Simulation summary

With r2SCAN+U, we obtain for Ga5Cr3O12 in I213, no. 199 a formation energy per atom of -2.20 eV per atom. Calculations on CsAgCl2 in I-4m2 with r2SCAN+rVV10 yield a net magnetization of 0.00 μ_B/atom. With r2SCAN+rVV10, we obtain for K2MgZnP2 in Ibam, no. 72 a theoretical density of 2.74 g/cc, an energy relative to competing phases of 24 meV/atom and an E_coh of 2.75 eV per atom. Calculations on Cs3Sn2Br9 in P63mc, no. 186 with HSE06 yield a calculated E_gap of 0.97 eV. Calculations on NaCaCu2Sb2 in P-3m1 with r2SCAN yield a net magnetization of 0.00 μ_B/atom. With r2SCAN, we obtain for rutile-type IrO2 a hyperbolic bandwidth of 0.00 eV, a CIELAB chroma of 16, a CIE 1976 lightness (L*) of 45, an a* of 15, a CIE b* of -5 and a lowest of the three principal plasma energies of 3.17 eV. Calculations on K3Li2Au in P4/nmm, no. 129 (compare: mixture) with BEEF-vdW yield an energy of formation ΔEf at the BEEF-vdW level of -0.173 eV per atom, a Bayesian error estimate for the energy of formation (BEEF-vdW) of 0.071 eV per atom, a spread in the energy relative to the mixture of competing phases of 11 meV/atom and a share of ensemble functionals that energetically favor it over the mixture of competing phases of 0.0 %. With r2SCAN+rVV10, we obtain for Hg(IO3)2 in P21 (remark: without LO-TO splitting) a highest phonon wavenumber at q = 0 (without LO–TO splitting) of 799 cm^-1. Calculations on PbAs3 in R-3m, no. 166 with anisotropic Eliashberg theory in PBEsol yield a Tc (aniso. Eliashberg) of 0.2 K. Calculations on CaTi3N4 in R-3m, no. 166 with PBEsol, fully quasi-harmonic yield a fully quasi-harmonic average linear thermal expansivity at 300 K using the PBEsol functional of 9.1 ×10⁻⁶ K⁻¹. Calculations on ZrAl3-type Pd3In in I4/mmm with BEEF-vdW yield a formation energy per atom of -0.46 eV per atom. With r2SCAN, we obtain for cubic CsSnCl3 in Pm-3m, no. 221 a high-frequency dielectric constant of 4.90, a frequency of the softest optical mode at the Brillouin-zone center of -78 cm^-1 and a highest phonon frequency at Γ with the non-analytical term correction of 215 cm^-1. Calculations on LiTi4Si4 in Pm with r2SCAN yield a formation energy per atom of -0.51 eV per atom. Calculations on LaYBiO2 in C2/m, no. 12 with r2SCAN+rVV10 yield a maximum-to-median ratio of the three principal plasma frequencies of 18.5. Calculations on Cs3InGe3Cl12 in R3m, no. 160 with r2SCAN+rVV10 yield a hydrostatic piezoelectric coefficient dh of 44.9 pC/N, a minimum principal strain per unit electric field along the polar axis of 13.0 pC/N, a largest shear component of the piezoelectric tensor dij of 43.9 pC/N and a max. thickness-shear k² of 18.3 %. As measured, Co2MnSi (Fm-3m) has a formation enthalpy of -169.6 kJ/mol, or -0.4394 eV/atom (powder, 298 K, high-temperature direct synthesis calorimetry). With r2SCAN, we obtain for L21 Co2MnSi a formation energy per atom of -0.49 eV per atom.